Task: estimate the GW (G0W0 from HSE06) result for cubic LuN (space group #225).
Answer: calculated smallest direct band-gap energy E_g,dir 1.87 eV, quasiparticle renormalization factor Z at the VBM 0.78, QP weight at the CBM 0.82, calculated band gap in the presence of spin-orbit coupling 1.10 eV and calculated direct band gap with SOC 1.79 eV
As measured, it has a smallest direct gap of 1.55 eV (optical absorption edge) and a band gap of 1.6 eV (rock-salt).

Task: estimate the DFT-r2SCAN result for rhombohedral CuRh2Sc4 (space group #166).
Answer: nearest-neighbour bond length d(Sc–Rh) 2.73 Å and nearest-neighbour bond length d(Sc–Cu) 2.80 Å

Task: estimate the r²SCAN+SOC result for trigonal Cu2GaInO4 (space group #164).
Answer: valence-band spin splitting 0.00 meV, valence-band spin-splitting coefficient α 0.00 eV Å, energy separation of the spin-split conduction bands 0.00 meV and conduction-band spin-splitting coefficient α 0.00 eV Å

Task: estimate the r²SCAN+U result for rhombohedral Fe8Mn3O16Zn (space group #160).
Answer: G 67.0 GPa, E-modulus 178 GPa, negative ratio of transverse to axial strain 0.33, density 5.02 g/cm^3, bulk modulus under hydrostatic loading 175 GPa and universal anisotropy factor A_U 0.52